When CdHgTeSe (space group Pm) is calculated with Stillinger-Weber (force field), the CdHgTe2–CdHgSe2 mixing energy (P3m1 endmembers as reference) is 7.796 meV atom⁻¹.

We ran optB88-vdW on the CuPt-type In0.5Al0.5P(11-20) surface (t_film = 6.1 Å) and found that its ionisation energy is 5.64 eV.

When HfSSe (space group P2/m) is calculated with PBE+D3(BJ), the a-axis lattice constant is 5.958 angstrom, the lattice parameter b is 3.653 angstrom and the lattice constant c is 6.323 angstrom.

We ran PBE+D3(BJ) on Br substituting for Se (site 2 of 2) in gamma-GaSe (space group R3m) (under -1.5% of biaxial strain in the (0001) plane, 3.85% Br) and found that its a-axis lattice constant is 3.717 angstrom, its lattice constant c is 24.01 angstrom, its mean distance between the dopant and its 3 nearest neighbours is 2.631 angstrom and its relative variation of the volume per atom is -0.189 %.

When the (100) surface of TiTaSi2 (space group Immm) (7.1 Å film) is calculated with DFT (PBE), the work function is 4.04 eV.

When a neutral Se vacancy (2-fold site) in CsFeSe2 (space group Immm) (32-atom cell) is calculated with DFT (PBE) (remark: doubtful), the net spin magnetization integrated over the cell is 24.93 μB.

Measurements on Ba3As2O8 (R-3m) find a volume of 15.63 Å³/atom (diffraction). When Ba3As2O8 (space group R-3m) is calculated with DFT (PBEsol), the volume is 15.5 Å³/atom.

We ran MACE-MPA-0 (machine-learned potential) on the (001) surface of Sc2AlN3 (space group C2/m) (11.8 Å film) and found that its surface formation energy is 1.97 J/m2.

We ran DFT (PBEsol) on the (11-20) surface of Zn2SSe (space group R3m) (7.8 Å film) and found that its ionisation energy is 5.87 eV.

When a 2D sheet of MoPtS3Se (space group Pm) (N = 3 layers) is calculated with rVV10, the total magnetic moment per atom is 0.00 μB per atom.

We ran DFT (PBEsol) on a neutral vacancy on the O sublattice (V_O) in rutile MnO2 (24 atoms per supercell) and found that its density of states within about 0.4 eV of the Fermi energy is 0.328 states/eV per atom, its spin polarization near the Fermi level is -4.07 %, its net spin magnetization integrated over the cell is 0.123 μB and its maximum local spin moment is 2.987 μB.

We ran r2SCAN+rVV10 on a sheet of ZrSSe (space group P-3m1) (4 layers) and found that its ionisation energy is 6.23 eV.

We ran SevenNet-l3i5 (machine-learned potential) on a neutral Te vacancy (site 2 of 2) in Sn2SSeTe2 (space group P3m1) (24-atom cell, from the pure elements) (remark: doubtful: it includes the strain energy of another functional's geometry) and found that its defect formation enthalpy ΔHf is -0.23 eV.

We ran DFT (PBE) on CSi3 (space group Fmm2) and found that its volume is 15.7 Å³/atom.

When Ag5Cl3Br2 (space group Immm) is calculated with HSE06@PBE, the calculated band gap is 2.13 eV.

We ran DFT (PBE) on TiW (space group P21/m) and found that its E_form is -0.02 eV per atom.